Simulation summary

calcium zinc oxysulfide in P63mc, hexagonal
functional: HSE06
calculated band gap: 4.0 eV
measured: optical gap = 4.5 eV (the peak of the host exciton's band, not its onset, at 10 K, by luminescence excitation spectroscopy, on a powder)

Cs2SrPbF6 in I4/m, tetragonal
functional: r2SCAN+rVV10
calculated band gap: 5.3 eV

KPb2SbTe4 in C2/m, monoclinic
functional: r2SCAN+rVV10
calculated band gap: 0.8 eV

Sc2O3 in P-3m1
functional: HSE06
calculated band gap: 5.2 eV
measured: Sc2O3 (Ia-3): band gap = 5.7 eV